Calculated properties

compound & symmetry & system & theory & remark & result & experiment \\
\hline
SiS3 & P21/m & at 1.5 GPa & rev-vdW-DF2 & - & density of states N(E) averaged over approximately E$_{F}$ ± 0.2 eV 0.312 states/eV per atom & - \\
Sc$_{4}$ZrS & C2/c & external pressure of 2 GPa & DFT (r2SCAN) & - & lattice constant a 15.10 Å; unit-cell parameter b 5.875 Å; unit cell dimension c 6.305 Å; density ρ 3.735 g cm⁻³; mean NN distance 2.600 Å; minimum distance from S to its nearest neighbors 2.461 Å & - \\
C$_{16}$H$_{4}$F$_{6}$P$_{2}$Se$_{2}$ & P$\bar{1}$ & - & r2SCAN+D3(BJ) & - & hole eff. mass (directional harmonic avg.) 2.349 m0 & - \\
AlGa$_{4}$NP$_{4}$ & P1 & under biaxial strain of -2.4% in the (001) plane & hybrid DFT (HSE06) & - & average volume per atom 18 Å^3/atom & - \\
Al$_{3}$BAs$_{4}$ & R3m & - & hybrid DFT (HSE06) & - & density ρ 3.948 g cm⁻³; mean NN distance 2.310 Å; lattice constant a 3.859 Å; unit cell dimension c 38.30 Å; average first-shell bond length around the As site 2.369 Å & - \\
antimony chloride oxide (SbOCl) & P4/nmm & cell parameters taken from SbOBr & mTASK & - & median optical transition energy 7.057 eV & - \\
CdMnSe$_{2}$ & Cm & +1.6% (001) biaxial strain, out-of-plane dimension fixed & DFT-PBEsol & - & electron effective mass m* 0.14 m0 & - \\
MnPt$_{7}$ & I4/mmm & - & MACE-MPA-0 (machine-learned potential) & - & average volume per atom 15 Å^3/atom & - \\
uranium diantimonide (USb$_{2}$) & P4/nmm & ε_[100] = +1%, uniaxial & DFT-PBEsol & - & R at 589 nm 54.19 %; index of refraction at 589 nm 3.533; optical constant k at λ = 589 nm 3.210; index of refraction at 193 nm 1.296; optical constant k at λ = 193 nm 2.757 & - \\
cinnabar cadmium(II) telluride & P3$_{1}$21 & applied [11$\bar{2}$0]–[0001] shear of +3.6% & DFT (r2SCAN) & - & median optical transition energy 3.675 eV; strain energy per atom 2.478 meV per atom; σ$_{shear}$ 0.697 GPa & - \\
KLiMnO$_{2}$ & C2/m & magnetic ordering: ferromagnetic & DFT-PBEsol & - & magnetic moment 1.0 Bohr magnetons per atom & - \\
RhCu2Al3 & P-3m1 & - & BEEF-vdW & - & density of states N(E) averaged over approximately E$_{F}$ ± 0.2 eV 0.239 states/eV per atom; polycrystalline shear modulus in the Voigt-Reuss-Hill approximation 59.01 GPa; Young's modulus (Voigt–Reuss–Hill average) 155.1 GPa; elastic stiffness constant C$_{11}$ 245.4 GPa; elastic stiffness constant C$_{12}$ 105.2 GPa; elastic stiffness constant C$_{13}$ 69.22 GPa & - \\
Ti$_{7}$In$_{4}$ & R$\bar{3}$m & - & DFT-PBEsol & doubtful & largest single-site spin moment (m$_{max}$) 0.112 μ_B & - \\
Cd5Se4Te & R3m & - & DFT (r2SCAN) & - & average volume per atom 30 Å^3/atom & - \\
MgAg2TiSe4 & I-4 & - & AM05 & - & average volume per atom 26 Å^3/atom & - \\
ZrRuCoGa & F-43m & - & OFR2 & - & density of states N(E) averaged over approximately E$_{F}$ ± 0.4 eV 0.266 states/eV per atom & - \\
Ni2Si3Ge & Pn-3m & - & MACE-MPA-0 (machine-learned potential) & without LO-TO splitting & highest Γ-point phonon frequency 304 cm^-1 & - \\
Cu$_{7}$Si$_{2}$ & P$\bar{3}$m1 & external pressure of 3 GPa & DFT-PBEsol & - & density of states N(E) averaged over approximately E$_{F}$ ± 0.2 eV 0.237 states/eV per atom & - \\
Li$_{2}$CaAg$_{2}$As$_{2}$ & R$\bar{3}$m & - & mBEEF & - & heat of formation -0.7 eV/atom & - \\
In3Ga4N6As & Cm & - & DFT (r2SCAN) & - & average volume per atom 15 Å^3/atom & - \\
Cs$_{2}$TlAlCl$_{6}$ & Fm$\bar{3}$m & - & vdW-DF2 & - & heat of formation -2.2 eV/atom & - \\
Ca$_{2}$LiGe$_{3}$Al$_{4}$ & P$\bar{4}$m2 & - & r2SCAN+rVV10 & - & heat of formation -0.3 eV/atom & - \\
In$_{2}$Ga$_{3}$N$_{2}$Sb$_{3}$ & R3m & - & GAM & doubtful: it includes the strain energy of another functional's geometry & heat of formation 0.4 eV/atom & - \\
RbUO$_{3}$Cl & P2$_{1}$/m & ε_[100] = +2%, uniaxial & DFT (r2SCAN) & - & lattice constant a 7.550 Å; unit-cell parameter b 4.108 Å; unit cell dimension c 8.577 Å; density ρ 5.252 g cm⁻³; mean NN distance 2.255 Å; minimum distance from Rb to its nearest neighbors 2.891 Å & RbUO3Cl (P21/m): a = 7.36, b = 4.113, c = 8.556 Å (single crystal, 296 K, single-crystal X-ray diffraction, on the paper's own axes) \\